{"formula": "(NH4)6Rb3Mg7Ru2F27", "sg": "R-3", "xc": "the study of doping limits (r²SCAN, against HSE06's band edges)", "upper limit of the Fermi level under n-type doping, measured down from the CBM [eV]": 3.78}
{"formula": "MnP-type palladium monogermanide", "sg": "#62", "case": "(101) surface plane", "xc": "RPBE", "adsorption energy of atomic carbon at the GGA-RPBE level [eV]": 3.50, "CH₃ adsorption energy (RPBE) [eV]": 0.80, "RPBE adsorption energy of C relative to that of CH₃ [eV]": 2.71}
{"formula": "La2Ir", "sg": "R-3m", "xc": "r²SCAN", "volumetric mass density [g cm⁻³]": 7.91, "cohesive energy of the solid [eV per atom]": 5.68, "density of states at the Fermi level [per eV per atom]": 0.931}
{"formula": "Re₅B₆", "sg": "#194", "xc": "GGA-PBEsol", "ΔHf [eV per atom]": -0.37}
{"formula": "MgMo9Zn7Al18Ge", "sg": "P1", "case": "(100) surface", "xc": "the study of adsorption in HSE06+D4 (starting from r²SCAN's structures)", "remark": "on one of two sides that nearly tie", "energy change on hydrogen adsorption using the HSE06 hybrid functional with Grimme's D4 dispersion [eV]": -0.63, "ΔE_H* − ΔE_N* at the HSE06-D4 level [eV]": 0.90}
{"formula": "Li₂Hf₆Os₅Cu₂Sb₆", "sg": "#5", "xc": "r²SCAN", "B0 [GPa]": 156}
{"formula": "TiRu₇O₁₆", "sg": "#71", "xc": "r²SCAN", "elastic shear modulus [GPa]": 106, "modulus of elasticity [GPa]": 280}
{"formula": "TiSi₂O₆", "sg": "#12", "case": "(100) surface plane", "xc": "r²SCAN", "surface energy γ [J/m^2]": 1.05}
{"formula": "D019 lanthanum trialuminide", "experiment": "bulk modulus = 63 GPa (high-pressure equation of state)", "xc": "r²SCAN", "B0 [GPa]": 65}
{"formula": "LiCu₂PSe₄", "sg": "#82", "xc": "GGA-PBEsol", "total magnetic moment per atom [Bohr magnetons per atom]": 0.00}
{"formula": "TaW3Bi", "sg": "P4/nmm", "xc": "a learned potential, on slabs that it relaxed and DFT didn't", "Wulff-averaged surface energy from slabs optimized by a machine learning interatomic potential without DFT relaxation [J/m^2]": 0.56, "area fraction of the dominant facet family in the Wulff shape (MLIP-relaxed slabs, no DFT relaxation) [%]": 83, "flatness of the Wulff polyhedron based on surface slabs relaxed only with a machine-learned force field": 9.31, "Wulff shape elongation (MLIP-relaxed slabs, no DFT relaxation)": 1, "Wulff shape sphericity (MLIP-relaxed slabs, no DFT relaxation)": 0.45}
{"formula": "MgPtSi", "sg": "#62", "case": "(100) surface plane", "xc": "r²SCAN", "surface energy γ [J/m^2]": 1.10}